DFT results

PET-MAD-S 1.6 (machine-learned potential) predicts that orthorhombic ordered W$_{0.75}$Mo$_{0.25}$O$_{3}$ (Pmm2) (+1.6% biaxial strain in the (001) plane) (remark: without LO-TO splitting) has a maximum zone-center phonon frequency (no LO-TO splitting) of 967 cm⁻¹. PET-OMat-S (machine-learned potential) predicts that trigonal TaSiC$_{2}$ (P3m1) has a wavenumber of the lowest-lying optical phonon at the Brillouin zone centre (negative if imaginary) of 44.95 cm⁻¹. rev-vdW-DF2 predicts that trigonal Pb$_{2}$Bi$_{2}$Se$_{5}$ (P$\bar{3}$m1) (-1% biaxial strain in the (0001) plane) has an average volume per atom of 29 A^3/atom. DFT-PBEsol predicts that hexagonal Ce$_{3}$TaO$_{6}$Cl$_{3}$ (P6$_{3}$/m) (+0.8% biaxial strain in the (0001) plane) has a unit-cell parameter a of 9.235 angstrom, a lattice parameter c of 5.317 angstrom, a crystal density of 6.796 g cm⁻³, a nearest-neighbor distance averaged over all atoms of 2.295 angstrom, a minimum first-shell distance around Ce of 2.317 angstrom and a longest center-to-vertex distance in the Ce coordination polyhedron of 2.593 angstrom. In experiments on unstrained Ce3TaO6Cl3 (P63/m), a = 9.317, c = 5.356 Å (diffraction). GW (G₀W₀@PBE) predicts that trigonal GaAl$_{2}$P$_{2}$As (P3m1) has a calculated smallest valence-to-conduction band gap at the same k-point of 2.769 eV. PBE+D3(BJ) predicts that CuAu-ordered GaAs$_{0.5}$Sb$_{0.5}$ (+4.5% uniaxial strain along [001]) has a calculated bandgap of 0.0 eV. When unstrained GaAs0.5Sb0.5 (alloy, F-43m) is measured, the band gap is 0.81 eV. HSE06@PBE predicts that CsPbI3 (Pm-3m) (on the lattice of CsPbBr3) has a calculated bandgap of 1.2 eV. MACE-MPA-0 (machine-learned potential) predicts that tetragonal lead zirconium oxide (P4mm) has a relative energy E$_{rel}$ (reference: I4/m structure) of -15.12 meV/atom. GFN1-xTB (tight binding) predicts that SnSiGe2 (P-4m2) (remark: without LO-TO splitting) has a maximum zone-center phonon frequency (no LO-TO splitting) of 334 cm⁻¹. PET-MAD-S 1.6 (machine-learned potential) predicts that hexagonal AlBN$_{2}$ (P$\bar{6}$m2) (remark: doubtful: it includes the strain energy of another functional's geometry) has a formation enthalpy of -0.5 eV/atom. PET-OMAD-S (machine-learned potential) gives GaAs (P63/mmc) a modulus of rigidity (Hill average) of 11.48 GPa, a Young's modulus (Voigt–Reuss–Hill average) of 32.79 GPa and a total energy per atom referenced to the zinc-blende (B3) structure of 287.6 meV/atom. When GaAs (F-43m) is measured, the shear modulus is 48.7 GPa and the Young's modulus is 124 GPa. DFT-PBEsol gives hexagonal hafnium(IV) silicate (P$\bar{6}$m2) a calculated bandgap of 4.9 eV. In experiments on HfSiO4 (amorphous), the band gap is 6.0 eV.